Computed values

With hybrid DFT (HSE06), we obtain for GaB2P3 [P3m1] an atomic volume of 14.3 Å^3/atom. With MS-PBEl, we obtain for Mg5Y [#65] an atomic volume of 25.0 Å^3/atom. With DFT (r2SCAN), we obtain for Sc3InGa2N6 [#47] an atomic volume of 11.1 Å^3/atom. Calculations on HfSn2S4Se2 [P-3m1] with optB88-vdW yield an atomic volume of 24.3 Å^3/atom. With PET-OMat-S (machine-learned potential), we obtain for TiIrZnAl [F-43m] an atomic volume of 14.6 Å^3/atom. Calculations on ordered RbLiSe0.5Te0.5 [#99] with DFT-PBEsol yield an atomic volume of 28.5 Å^3/atom. With DFT-PBEsol, we obtain for K4CdAs2 [#166] (4 GPa) an atomic volume of 31.4 Å^3/atom. When K4CdAs2 (R-3m) at ambient pressure is measured, the volume is 38.42 Å³/atom (diffraction). With DFT (r2SCAN), we obtain for CaMgSeS [Amm2] (-3.6% uniaxial strain along [010]) an atomic volume of 23.4 Å^3/atom. With DFT-PBEsol, we obtain for LaAg2Ga2 [#139] an atomic volume of 20.4 Å^3/atom. Calculations on Zr2WN3 [P-3m1] with PET-OMat-S (machine-learned potential) yield an atomic volume of 11.4 Å^3/atom. Calculations on MgHg4SeTe4 [Imm2] with DFT (LDA) yield an atomic volume of 32.4 Å^3/atom. With r2SCAN+D3(BJ), we obtain for zirconium monotelluride [#129] (biaxially strained by +1.2% in the (001) plane) an atomic volume of 25.4 Å^3/atom. As measured, unstrained ZrTe (P-6m2) has a volume of 23.63 Å³/atom (diffraction). With DFT-PBEsol, we obtain for Sn2CP4 [#41] an atomic volume of 23.7 Å^3/atom. Calculations on Ge5S3Te2 [C2/m] with DFT (r2SCAN) yield an atomic volume of 23.0 Å^3/atom. With SevenNet-0 (machine-learned potential), we obtain for CaNi2Sn2O7 [#139] (remark: not the ground state) an atomic volume of 12.2 Å^3/atom. Calculations on Sr2ScO3Cl [P4/nmm] with DFT (r2SCAN) yield an atomic volume of 16.8 Å^3/atom.